Calculated properties

K2ThTeO6 (space group Fm-3m) by DFT (r2SCAN) → ΔE_f -2.38 eV/atom
Pd₂MnZn₂O₈ (space group C2/m) by DFT (r2SCAN) → ΔE_f -1.18 eV/atom
PbV2O6 (space group C2/m) by r2SCAN+rVV10 → ΔE_f -2.33 eV/atom; vs measured: PbV2O6 (Pnma): formation enthalpy -1842 kJ/mol (room-temperature solution calorimetry)
CuLa₃GeSe₇ (space group P6₃) by r2SCAN+rVV10 → ΔE_f -1.65 eV/atom
CdAg₂SiSe₃S (space group Cm) by r2SCAN+rVV10 → ΔE_f -0.44 eV/atom
Fe₂Sr₂OSe₂F₂ (space group I4/mmm) by DFT (r2SCAN) → ΔE_f -2.33 eV/atom
ordered Mg₀.₅Zn₀.₅Se (space group P3m1) by r2SCAN+rVV10 → ΔE_f -1.12 eV/atom
V₃CaO₅ (space group P2₁/m) by r2SCAN+U → ΔE_f -2.64 eV/atom
LiSi₂N₃ (space group Cmc2₁) by DFT (r2SCAN) → ΔE_f -1.32 eV/atom
LiRb₂PO₄ (space group Cmc2₁) by DFT (r2SCAN) → ΔE_f -2.46 eV/atom
AgMgGaF6 (space group P-31c) by DFT (r2SCAN) → ΔE_f -2.82 eV/atom
NaBO₂ (sodium metaborate) (space group R-3c) by DFT (r2SCAN) → ΔE_f -2.44 eV/atom; vs measured: formation enthalpy -976 kJ/mol (trigonal, 298 K)
NbSmNaKO₅ (space group P4/nmm) by DFT (r2SCAN) → ΔE_f -2.92 eV/atom
ilmenite CdSnO3 (space group R-3) by DFT (r2SCAN) → ΔE_f -1.64 eV/atom
LuBi2O4I (space group P4/mmm) by DFT (r2SCAN) → ΔE_f -2.06 eV/atom
Ag₂KAsO₄ (space group I-42m) by DFT (r2SCAN) → ΔE_f -1.15 eV/atom
Ca9In3O2 (space group C2/m) by DFT (r2SCAN) → ΔE_f -1.22 eV/atom
NaFeZr2F11 (space group C2/m) by r2SCAN+U → ΔE_f -3.64 eV/atom
HP-bismuth sesquioxide by DFT (r2SCAN) → ΔE_f -1.25 eV/atom; vs measured: Bi2O3 (P21/c): formation enthalpy -578.2 kJ/mol (298 K)
Eu2GeSe4 (space group P21) by r2SCAN+rVV10 → ΔE_f -1.46 eV/atom
Y5Ge4 (space group Cmce) by DFT (r2SCAN) → ΔE_f -0.99 eV/atom
melilite-type MnEu₂Si₂O₇ by r2SCAN+U → ΔE_f -3.09 eV/atom
Li6O(PO4)Cl (space group F-43m) by DFT (r2SCAN) → ΔE_f -2.36 eV/atom
PbSbF₇ (space group P-1) by r2SCAN+rVV10 → ΔE_f -2.61 eV/atom